When a PtRuO4(100) slab (Cmmm) (12.9 Å slab) is calculated with DFT (PBE), the surface energy σ is 1.10 J m⁻².
When a tetragonal rutile tin dioxide(110) slab (13.5 Å slab) is calculated with DFT (r2SCAN), the VBM depth below vacuum is 7.82 eV. Experimentally, SnO2 (P42/mnm) has an ionisation energy of 7.9 eV (valence band maximum relative to vacuum).
When In4As3Sb (P-43m) is calculated with DFT (PBEsol), the bulk modulus is 51 GPa.
When silver incorporated on the cadmium sublattice (AgCd) (next to 2 S and 2 Se) in Cd5S3Se2 (I-4m2) (10% Ag substitution) is calculated with PBEsol+D3, the calculated widest DOS gap near the Fermi level EF is 0.797 eV and the calculated E_LUMO − E_HOMO is 0.000 eV.
When ZrSn2S6 (C2/m) is calculated with rev-vdW-DF2, the calculated direct gap Eg,dir is 0.753 eV.
We ran SevenNet-0 (machine-learned potential) on GaAlIn2O6 (R3) and found that its formation energy is -1.96 eV per atom.
When a NbTiZrN3(010) slab (Imm2) (6.6 Å slab) is calculated with DFT (PBEsol), the mean distance to the closest neighbouring atom is 2.106 Å, the separation of the film's two opposite outermost atomic planes is 4.598 Å and the shortest interatomic distance is 2.004 Å.
When the (100) surface of Ru2CoCuAl2 (Cmmm) (6.2 Å film) is calculated with DFT (r2SCAN), the net magnetic moment μ is 0.50 μB/atom.
We ran GFN1-xTB (tight binding) on Ge3Si7 (Cm) and found that its calculated widest DOS gap near the Fermi level EF is 0.387 eV and its calculated E_LUMO − E_HOMO is 0.387 eV. Experiment gives Si0.7Ge0.3 (alloy, amorphous) an optical gap of 1.55 eV (film, hydrogenated (a-Si1-xGex:H), glow discharge).
We ran SCAN on MoHfGaAlO8 (Cm) (remark: doubtful) and found that its hole effective mass (harmonic mean over directions) is 6.092 m_e.
We ran DFT (PBEsol) on a B1 titanium carbide(001) slab (6.4 Å slab) and found that its mean distance to the closest neighbouring atom is 2.111 Å, its separation of the film's two opposite outermost atomic planes is 4.342 Å and its shortest interatomic distance is 2.074 Å.
When L12 zirconium trialuminide is calculated with DFT (PBEsol), the atomic volume is 16.9 Å³ per atom. In experiments on ZrAl3 (I4/mmm), the volume is 17.28 Å³/atom (diffraction).
When a neutral selenium monovacancy (VSe) in a sheet of germanium selenide (cell size N_atoms = 36) is calculated with DFT (PBE), the VBM depth below vacuum is 4.48 eV.
When a neutral molybdenum monovacancy (VMo) (site 3 of 5) in Mo5WTaP7 (P3m1) (cell size N_atoms = 42) is calculated with DFT (r2SCAN), the density of states within about 0.4 eV of the Fermi energy is 0.388 states/eV per atom.
When a free-standing 2D crystal of Pt3SSe2Te3 (P3m1) (number of layers: 2) is calculated with DFT (LDA) (remark: doubtful), the density of states within about 0.2 eV of the Fermi energy is 0.311 states/eV per atom.
When a NbTiO4(100) slab (Cmmm) (13.4 Å slab) is calculated with DFT (LDA), the vacuum work function is 5.20 eV.